DFT results

GGA-PBEsol run on MoSi₇C₈ (R3m), [0001] axis strained uniaxially by -0.5% finished: electronic density of states near the Fermi level (within about 0.4 eV) = 0.120 states/eV per atom, strain energy per atom = 0.426 meV per atom, stress along the uniaxial loading direction (positive for tension) = -2.571 GPa
revPBE run on wurtzite CuCl (P6₃mc), [11̄00] axis strained uniaxially by +0.8% finished: average volume per atom = 22 Å³/atom; vs experiment: unstrained CuCl (P63mc): volume = 21.25 Å³/atom (diffraction)
PET-OMat-S (machine-learned potential) run on RbYMo₂O₆ (P4/mmm) (remark: without LO-TO splitting) finished: maximum zone-center phonon frequency (no LO-TO splitting) = 730 1/cm
r²SCAN run on Li₃Cr₃VO₈ (C2/m) finished: magnetization M = 0.1 μB/atom
GGA-PBE run on NbTi3O8 (C2/m), -1.2% uniaxial strain along [100] finished: average volume per atom = 11 Å³/atom
DFT-LDA run on Sc2ZnSi (P4/mmm), at 4.5 GPa finished: electronic density of states near the Fermi level (within about 0.2 eV) = 0.611 states/eV per atom, average v_F = 2.873 10⁵ m/s
r²SCAN run on YBa₂Cu₃O₇ (Pmmm), [100] axis strained uniaxially by +1% finished: lattice constant a = 3.851 Å, lattice parameter b = 3.864 Å, c-axis length = 11.60 Å, D_calc = 6.410 g/cm³, mean nearest-neighbour distance = 2.082 Å, shortest Y–X distance (X in the first shell) = 2.387 Å; vs experiment: YBa2Cu3O7 (Pmmm): a = 3.813, b = 3.881, c = 11.633 Å (diffraction, on the paper's own axes); unstrained YBa2Cu3O7 (Pmmm): density = 6.38 g/cm³ (300 K, oxygen content 7-y, X-ray density)
GGA-PBEsol run on SnO, sheet, -1.6% biaxial strain in its plane (remark: doubtful) finished: longest Sn bond length in the first coordination shell = 2.163 Å
GGA-PBE run on KBiZr₂O₆ (P4/mmm) finished: lowest optical phonon frequency at Γ (imaginary shown as negative) = -159.2 1/cm
PET-OMat-S (machine-learned potential) run on MnAl (Pm-3m) (remark: without LO-TO splitting) finished: maximum zone-center phonon frequency (no LO-TO splitting) = 342 1/cm
GGA-PBEsol run on Mg₂Pd (P6₂22) finished: electronic density of states near the Fermi level (within about 0.4 eV) = 0.360 states/eV per atom
SCAN run on ordered Sn₀.₅Si₀.₅O₂ (P6₃mc) finished: electron band mass = 0.49 m₀
GGA-PBEsol run on KInHf2O6 (P4/mmm) (remark: without LO-TO splitting) finished: maximum zone-center phonon frequency (no LO-TO splitting) = 859 1/cm
DFT-LDA run on V₂H (C222), -2.4% equibiaxial strain in (100) finished: electronic density of states near the Fermi level (within about 0.2 eV) = 0.658 states/eV per atom, average v_F = 3.285 10⁵ m/s
GGA-PBEsol run on BaSiO₃ (Amm2), +2% equibiaxial strain in (001) finished: average volume per atom = 14 Å³/atom
GGA-PBE run on Ta₃Al₅ (Pmmm), -1% equibiaxial strain in (001) finished: longest Al bond length in the first coordination shell = 3.020 Å, (001) out-of-plane strain = 0.900 %
rVV10 run on PbSe, sheet, +0.5% uniaxial strain in its plane, at right angles to a shortest lattice vector (remark: doubtful) finished: hole effective mass (harmonic mean over directions) = 0.135 m₀
MACE-MPA-0 (machine-learned potential) run on Ga₄Al₂NAs₅ (P3m1) finished: bulk modulus B_0 = 74 GPa
GGA-PBEsol run on PtPd2NiSi4 (P4mm), -2.4% biaxial strain in the (001) plane finished: (001) out-of-plane strain = 2.002 %
non-SCC DFTB+LJ (tight binding) run on hexagonal BN, -1.5% equibiaxial strain in (0001) finished: calculated band gap = 3.4 eV; vs experiment: unstrained BN (hexagonal, P63/mmc): band gap = 5.8 eV (298 K)
GGA-PBEsol run on Pt2AuAg (C2/m), +2.25% shear strain between [100] and [010] finished: electronic density of states near the Fermi level (within about 0.2 eV) = 0.491 states/eV per atom, strain energy per atom = 0.791 meV per atom, shearing stress = 0.734 GPa
r²SCAN run on tetragonal Cu₂CdGeSe₄, -1.2% equibiaxial strain in (001) finished: lattice constant a = 5.707 Å, c-axis length = 11.26 Å, D_calc = 5.685 g/cm³, mean nearest-neighbour distance = 2.434 Å, shortest Ge–X distance (X in the first shell) = 2.403 Å, longest Ge bond length in the first coordination shell = 2.403 Å; vs experiment: unstrained Cu2CdGeSe4 (tetragonal stannite, I-42m): a = 5.748, c = 11.053 Å (diffraction); unstrained Cu2CdGeSe4 (α, stannite type, I-42m): density = 5.45 g/cm³
mBJ run on Cd4S3Se (P3m1), at 3 GPa finished: calculated smallest direct gap = 2.278 eV
SevenNet-l3i5 (machine-learned potential) run on ordered InP₀.₂₅Sb₀.₇₅ (P4̄m2) finished: bulk modulus B_0 = 41 GPa